{"formula": "Ga2AlAsSb2", "sg": "P3m1, trigonal", "case": "Cd dopant on an Al site (Cd_Al), 1 in 4", "xc": "vdW-DF", "remark": "doubtful: it includes the strain energy of another functional's geometry", "substitution energy [eV]": 1.2}
{"formula": "wurtzite mercury(II) telluride", "case": "(11-20)-oriented surface, 4.6 Å film", "experimental value": "HgTe (F-43m): electron affinity 5.5 eV", "xc": "GGA-PBEsol", "electron affinity [eV]": 3.5}
{"formula": "Ge3SSeTe", "sg": "P3m1, trigonal", "case": "(11-20)-oriented surface, 7.9 Å film", "xc": "GGA-PBEsol", "mean distance to the nearest neighbour [Å]": 2.538, "distance between the film's outermost nuclei [Å]": 6.383, "shortest distance between two atoms [Å]": 2.402}
{"formula": "ordered Hf0.5Zr0.5Se0.5S2.5", "sg": "Pm, monoclinic", "xc": "PBE+D3(BJ)", "lattice constant a [Å]": 5.041, "lattice constant b [Å]": 3.616, "lattice constant c [Å]": 9.106, "density [g/cm³]": 5.131, "mean distance to the nearest neighbour [Å]": 2.385, "β of the conventional cell [°]": 96.97}
{"formula": "zinc-blende tin monocarbide", "case": "Ga dopant on a Sn site (Ga_Sn), 1 in 16", "xc": "r²SCAN", "lattice constant a [Å]": 5.027, "change in volume per atom [%]": -1.416}
{"formula": "orthorhombic germanium(II) selenide", "case": "nanosheet, 4 layers", "experimental value": "GeSe (orthorhombic (GeS-type, Pnma)): ionisation energy 5.47 eV (photoemission)", "xc": "PBE0@PBE", "ionization energy [eV]": 5.2}
{"formula": "AsNbS4", "sg": "Cm, monoclinic", "case": "nanosheet, 2 layers", "xc": "PBE+D3(BJ)", "cleavage energy [J/m2]": 0.5}
{"formula": "TaNbVN3", "sg": "P3", "case": "neutral Nb vacancy, 36-atom cell, from the pure elements", "xc": "r²SCAN", "defect formation energy [eV]": 4.6}
{"formula": "ThB6 (thorium hexaboride)", "sg": "Pm-3m, cubic", "case": "Hf dopant on a Th site (Hf_Th), 1 in 4", "xc": "LAK", "density of states within about 0.4 eV of the Fermi level [states/eV per atom]": 0.228}
{"formula": "CsCd4As3", "sg": "R-3m, rhombohedral", "experimental value": "CsCd4As3 (P4/mmm): volume 27.29 Å³/atom (200 K, diffraction)", "xc": "r²SCAN", "volume [Å³/atom]": 28}
{"formula": "CsRbKScH6", "sg": "F-43m", "xc": "MACE-MPA-0 (machine-learned potential)", "energy of formation [eV/atom]": -0.3}
{"formula": "zinc-blende ZnTe", "xc": "PBE+D3", "remark": "doubtful: the pseudopotential, basis or grid may have caused an error", "highest zone-centre vibration of the computed cell [cm⁻¹]": 156.7}